Computed values

* Ba23Sr8CdO32 (space group P4/mmm, no. 123): r2SCAN0 volume 19.8 Å³/atom
* NaAg3TiTe4 (space group P-43m, no. 215): r2SCAN+rVV10 net magnetic moment 0.00 μB/atom
* Pt2ZrAl (10-12) (space group P63/mmc, no. 194): r2SCAN meta-GGA work function 4.16 eV
* Tc3CoRu9 (space group Pm): r2SCAN meta-GGA energy of the cheapest swap of two unlike atoms -0.01 eV
* CuNbO3 (space group Cmcm, no. 63): HSE06 hybrid DFT complexity factor of the electrons in HSE06 2.6, electron mass in HSE06, in the lightest direction 0.32 mₑ, electron mass in HSE06, in the heaviest direction 8.44 mₑ, least vertical distance from the electrons' band to the next, near its edge, in HSE06 0.16 eV, assured complexity factor of the electrons in HSE06 2.6, assured density-of-states mass of the electrons in HSE06 0.98 mₑ
* indium niobate (001) (space group C2/m, no. 12), slab: large: r2SCAN meta-GGA adsorption energy of H2O by r2SCAN -0.64 eV, adsorption energy of NH3 by r2SCAN -0.77 eV, adsorption energy of H2O less that of NH3 by r2SCAN 0.14 eV
* chalcopyrite lithium aluminum telluride: r2SCAN meta-GGA electronic permittivity by r2SCAN 5.60
* γ-GaSe (space group R3m): QSGW with the vertex band gap by QSGW with the vertex 2.21 eV, least direct gap by QSGW with the vertex 2.27 eV; vs expt.: band gap 2.0 eV
* Li2IrIn (space group F-43m, no. 216): r2SCAN meta-GGA density 8.68 g/cm³, energy above competing phases 35 meV/atom, cohesive energy 3.49 eV/atom, states at Fermi level 0.29 per eV per atom
* CsVN2 (space group Fd-3m, no. 227): r2SCAN meta-GGA shear modulus 50 GPa, Young's modulus 132 GPa
* strontium tellurate (space group Pbcn, no. 60): r2SCAN+rVV10 density-of-states mass of the electrons 0.54 mₑ, density-of-states mass of the holes 5.93 mₑ, electrons' least distance to the next band, among the states near their edge 0.56 eV, electron mass in the lightest direction 0.49 mₑ, electron mass in the heaviest direction 0.68 mₑ, distance from the electrons' edge to the other spin's 0.00 eV
* AgCd2AlO4 (space group I-42m, no. 121): r2SCANh calculated least direct gap 1.50 eV, density 6.18 g/cm³, energy above competing phases 84 meV/atom
* LaCo2Ga5 (space group Immm): r2SCAN meta-GGA bulk modulus 94 GPa
* Ni5AsSe2 (space group I4/mmm, no. 139): r2SCAN+rVV10 (remark: the magnetic order is undecided) largest atomic moment 0.20 μB, magnetisation 0.09 T, size of the spin polarisation at Fermi level 24 %, lead of parallel spins over the best other order 1 meV per magnetic atom
* KTP-type RbSnO(AsO4), (011)-oriented surface: r2SCAN meta-GGA surface energy 0.81 J/m2
* SrAg2GeSe4 (space group I-4): HSE06 hybrid DFT net magnetic moment 0.00 μB/atom
* epsilon-vanadyl phosphate (space group Cc, no. 9): the study of doping limits (r2SCAN, against HSE06's band edges) n-type doping limit below the conduction-band bottom -1.05 eV, p-type doping limit above the valence-band top 1.84 eV, lower doping limit -1.05 eV
* Bi6O8S (100) (space group C2/m, no. 12): r2SCAN meta-GGA surface energy 0.05 J/m2
* Ti8O13 (space group P-1): HSE06 hybrid DFT calculated least direct gap 0.99 eV
* Sb4Se3S3 (space group P21/m): HSE06 hybrid DFT calculated least direct gap 1.64 eV, calculated band gap with spin-orbit coupling 1.48 eV; vs expt.: Sb4Se3S3 (alloy, Pnma): band gap 1.33 eV (nanostructure, optical absorption)
* Ca3Ga4O9 (100) (space group Cmm2, no. 35): r2SCAN meta-GGA surface energy 1.40 J/m2
* MgCdSe2 (space group P-4m2, no. 115): r2SCAN+rVV10, without spin-orbit coupling, averaged at 300 K, over all directions mean hole mass 0.98 mₑ
* Ca4Zn3Si (space group Pmm2): r2SCAN meta-GGA net magnetic moment 0.00 μB/atom
* Cu8Ti15GeO40 (space group P1, no. 1): HSE06 hybrid DFT (remark: the magnetic order is undecided) net magnetic moment 0.00 μB/atom